DFT results

At the optB88-vdW level, Cl6 Lu1 Na3 (R3) shows a theoretical energy band gap of 5.34 eV.

At the LDA level, hydrogen (P63/mmc) shows a lowest optical-branch frequency at the BZ center (negative for an imaginary mode) of -196.6 cm-1.

At the PET-MAD-S 1.6+D3(BJ) (machine-learned potential) level, magnesium telluride (P42/mnm) shows a lattice thermal conductivity (κxx + κyy + κzz)/3 at 300 K of 5.208 W/(m·K), a lattice contribution to the thermal conductivity normal to the c axis at 300 K of 4.619 W/(m·K), a c-axis lattice thermal conductivity at 300 K of 6.385 W/(m·K) and a Tr(κL)/3 at 300 K with zero isotopic mass variance of 5.351 W/(m·K).

At the PBEsol level, C1 Hf1 N1 Nb1 (P4/mmm) shows a bulk modulus of 301 GPa.

According to HSEsol, Mn1 O2 Se2 Sr2 Zn1 (Cm) has a theoretical energy band gap of 2.72 eV.

At the r2SCAN level, Ca1 F2 Mg1 S1 (P4mm) (lattice fixed to that of SrMgSF2) shows an average nearest-neighbor distance of 2.231 angstrom and a ⟨dNN⟩ (Ca site, 8-fold coordination) of 2.759 angstrom.

According to evGW0@r2SCAN, K2 Mg2 P1 Sb1 (P4mm) has a theoretical energy band gap of 2.33 eV.

According to PBEsol, C2 Hf1 N2 Zr3 (Pmmm) (remark: without LO-TO splitting) has a highest optical phonon frequency at Γ of 637 cm-1.

At the r2SCAN+rVV10 level, Pb5 Sn1 Te6 (C2/m) (biaxial ε∥ = +2.25%, (100) plane) shows a theoretical smallest valence-to-conduction band gap at the same k-point of 0.609 eV.

At the HSE06 level, Ge3 S2 Se1 Te3 (R3) (remark: doubtful: it includes the strain energy of another functional's geometry) shows an enthalpy of formation of 0.06 eV per atom.

At the PBEsol level, As2 B7 Sb5 (R3m) shows a bulk modulus of 112 GPa.

According to HSE06, BaInGeH (P3m1) has a theoretical smallest valence-to-conduction band gap at the same k-point of 0.798 eV.

According to PET-OMAD-S+D3(BJ) (machine-learned potential), Ga7 In1 S2 Se6 (P3m1) (at 2 GPa) has a lowest optical-branch frequency at the BZ center (negative for an imaginary mode) of 19.34 cm-1.

According to PET-OMat-S (machine-learned potential), Cd2 Hg2 S3 Te1 (R3m) has a mean atomic volume of 28.8 Å3/atom.

At the PET-OMAD-S (machine-learned potential) level, Cd2 Mg1 S3 (P-3m1) shows a C44 of 40.93 GPa, a νH of 0.282, a polycrystalline longitudinal elastic wave velocity vl of 5.090 km/s, a transverse sound velocity vt of the polycrystalline aggregate of 2.804 km/s and a Debye temperature from elastic constants of 348.8 K.

According to PET-MAD-S 1.6 (machine-learned potential), Al1 Ga1 Po1 Te4 (I-4) has a G_Hill of 16.70 GPa, a polycrystalline Young's modulus (Hill) of 38.47 GPa, a C11 of 39.34 GPa, a C12 of -2.12 GPa, a C13 of 10.27 GPa and a C33 of 59.38 GPa.

At the HSE06 level, Cu1 Fe3 Ge2 Ni2 (Fmmm) shows a theoretical energy band gap of 0.00 eV.

At the HSE06+BSE level, calcium peroxide (Immm) (biaxial ε∥ = -0.75%, (100) plane) shows a ground-state direct-exciton binding energy of 2.140 eV.

At the r2SCAN level, Ti1 W2 (Cmmm) shows a mean atomic volume of 15.8 Å3/atom.

According to PBEsol on HSE06 bands + spin-orbit coupling, 1T-hafnium disulfide (P-3m1) (at 3 GPa) has an isotropically averaged electron mobility μe at 300 K of 37.68 cm²/(V s), an electron mobility in the ab plane at 300 K of 47.91 cm²/(V s), a hole mobility μh at 300 K (averaged over directions) of 46.87 cm²/(V s), a hole mobility perpendicular to the c axis at 300 K of 21.87 cm²/(V s) and a hole mobility parallel to c at T = 300 K of 96.88 cm²/(V s).

At the optPBE-vdW level, AgIr7 (P4/mmm) shows an average DOS within approximately ±0.2 eV of the Fermi level of 0.962 states/eV per atom.

At the PBEsol level, Cd1 Hg1 Mg1 Mn1 O4 (Cm) (remark: not the ground state) shows an enthalpy of formation of -1.30 eV per atom.

At the LDA level, Hf2Pt2GaSb (I-42d) (remark: doubtful: it includes the strain energy of another functional's geometry) shows an enthalpy of formation of -0.96 eV per atom.

At the r2SCAN level, In3 N2 P1 (P3m1) shows an average DOS within approximately ±0.4 eV of the Fermi level of 0.064 states/eV per atom.

At the r2SCAN level, scheelite lutetium orthovanadate (biaxial ε∥ = +1%, (110) plane) (remark: without LO-TO splitting) shows a highest optical phonon frequency at Γ of 842 cm-1. In the lab, unstrained LuVO4 (I41/a) shows a highest zone-centre phonon of 830 cm⁻¹ (Raman).

At the PBEsol level, Ta2MoSi (Ama2) shows a lowest optical-branch frequency at the BZ center (negative for an imaginary mode) of 101.3 cm-1, an electron-phonon coupling strength λ of 0.374 and a conduction-electron mean free path at 300 K of 4.074 nm.

According to r2SCAN, Cs2ZrBrCl5 (Cm) has an enthalpy of formation of -2.27 eV per atom.

According to PET-MAD-S 1.6 (machine-learned potential), Hg4 S3 Te1 (Amm2) has a G_Hill of 12.61 GPa, a polycrystalline Young's modulus (Hill) of 34.83 GPa, a νH of 0.381, a polycrystalline longitudinal elastic wave velocity vl of 2.955 km/s, a transverse sound velocity vt of the polycrystalline aggregate of 1.296 km/s and a Debye temperature from elastic constants of 142.9 K.

According to BEEF-vdW, In5 Ni1 Ti1 (P4/mmm) has a mean atomic volume of 21.5 Å3/atom.

According to PBEsol+D3(BJ), Ba1 Ca1 F8 Sn1 (Cm) (remark: doubtful: it includes the strain energy of another functional's geometry) has a mixing enthalpy with respect to C2/m Ca2SnF8 and C2/m Ba2SnF8 of 15.24 meV per atom.

At the r2SCAN level, Br2 Li1 Rb1 (Immm) (under uniaxial strain of -1.5% in the [100] direction) (remark: without LO-TO splitting) shows a highest optical phonon frequency at Γ of 375 cm-1.

According to r2SCAN, Ga2 Y1 Zn2 (I4/mmm) (at 3 GPa) has a mean atomic volume of 17.4 Å3/atom.